Task: estimate the LAK result for perovskite BaZrS3.
Answer: V/N 26 Å³ per atom

Q: What does HSEsol give for RbCuZrSe3 in Cmcm?
A: The calculated E_gap is 0.9 eV.
In experiments on it, the band gap is 0.95 eV (diffuse reflectance).

Q: What does r2SCAN meta-GGA give for cubic Y2O3 in Ia-3, cubic?
A: The C33 is 223 GPa, the C44 is 74.6 GPa and the C66 is 74.6 GPa.
In experiments on it, the C44 is 74.6 GPa (single crystal, 295 K, Brillouin spectroscopy).

Task: estimate the optB88-vdW result for Al2 Cu1 O4 in Fd-3m, cubic.
Answer: formation energy per atom -2.5 eV/atom
In experiments on it, the formation enthalpy is -1824 kJ/mol, or -2.701 eV/atom (powder, DSC of the reaction with CO).